DFT results

In experiments on CdF2 (Fm-3m), the volume is 13.03 Å³/atom (diffraction). With r²SCAN+rVV10, we obtain for CdF2 (space group P42/mnm) a volume per atom of 15.1 A^3/atom. With r2SCAN, we obtain for Bi7K3Ni6Sc6Se3SrY2 (space group R3m, no. 160) a volume per atom of 26.6 A^3/atom. With r2SCAN, we obtain for AgCuPt2Rb2 (space group C2/m, no. 12) a volume per atom of 27.9 A^3/atom. Calculations on N7Sc5Ti4 (space group R-3m, no. 166) with r2SCAN yield a volume per atom of 11.8 A^3/atom. With r²SCAN+rVV10, we obtain for Bi15Te22 (space group Cm, no. 8) a volume per atom of 41.8 A^3/atom. Calculations on SrMgSbI (space group P3m1) with r2SCAN yield a volume per atom of 36.9 A^3/atom. Calculations on As4Cu3La3 (space group I-43d, no. 220) with r2SCAN yield a volume per atom of 21.1 A^3/atom. With r²SCAN+rVV10, we obtain for Cs2S3Sn2 (space group P63/mmc, no. 194) a volume per atom of 37.5 A^3/atom. With r²SCAN+rVV10, we obtain for RbY7Te20 (space group C2/c) a volume per atom of 31.7 A^3/atom. Experiment gives WSi2 (I4/mmm) a volume of 13.48 Å³/atom (diffraction). With PBEsol, we obtain for WSi2 (space group C2/m) a volume per atom of 13.3 A^3/atom. With r2SCAN, we obtain for AsHfNZn (space group R-3m, no. 166) a volume per atom of 15.7 A^3/atom. Experimentally, Hg2Y (P6/mmm) has a volume of 23.23 Å³/atom (diffraction). Calculations on Hg2Y (space group P6/mmm, no. 191) with r2SCAN yield a volume per atom of 23.8 A^3/atom. With HSE06, we obtain for Al8P2S9 (space group C2, no. 5) a volume per atom of 21.9 A^3/atom. In the lab, O2Si (P3221) shows a volume of 12.54 Å³/atom (diffraction). Calculations on O2Si (space group Ibam, no. 72) with r2SCAN yield a volume per atom of 12.9 A^3/atom. Calculations on CuGaS2Se2SrZn (space group P31, no. 144) with r2SCAN yield a volume per atom of 22.9 A^3/atom. Calculations on BaGa2Te4 (space group Fddd, no. 70) with r²SCAN+rVV10 yield a volume per atom of 35.2 A^3/atom. Calculations on Li4Sr4Ga3AlN8 (space group Pm) with r2SCAN yield a volume per atom of 12.9 A^3/atom. Calculations on Ag2Cd2P3S9 (space group C2/m, no. 12) with HSE06 yield a volume per atom of 24.4 A^3/atom. Calculations on MgS8Ti4 (space group F-43m, no. 216) with r2SCAN yield a volume per atom of 20.0 A^3/atom. Calculations on K6Nb5O28V5 (space group Cm, no. 8) with r2SCAN yield a volume per atom of 14.8 A^3/atom. Calculations on Al3InO6 (space group Pna21, no. 33) with r2SCAN yield a volume per atom of 10.1 A^3/atom. Calculations on orthorhombic MgSiN2 (space group Pna21) with r2SCAN yield a volume per atom of 10.6 A^3/atom. With r2SCAN, we obtain for FeGaPt (space group P63/mmc, no. 194) a volume per atom of 14.3 A^3/atom. With r2SCAN, we obtain for CF16Zn6 (space group I-43m, no. 217) a volume per atom of 22.9 A^3/atom.